Formula & Symmetry & Theory & E$_{g}$^dir (evGW₀) [eV] & observed \\
\hline
Ag$_{3}$SF & R3 & evGW0 from r2SCAN & 1.92 & - \\
Mg$_{3}$In$_{2}$Cl$_{8}$ & C2/m & evGW0 from r2SCAN & 6.37 & - \\
ZnSc$_{2}$Se$_{4}$ & Fd-3m & evGW0 from r2SCAN & 1.74 & band gap 1.33 eV (powder, band-to-band photoluminescence peak) \\
zinc-blende Ge$_{0.5}$Si$_{0.5}$ & F-43m & evGW0 from r2SCAN & 2.68 & - \\
Al$_{2}$SiTe & I-42d & evGW0 from r2SCAN & 1.91 & - \\
MgAl$_{2}$O$_{4}$ spinel & - & evGW0 from r2SCAN & 9.07 & - \\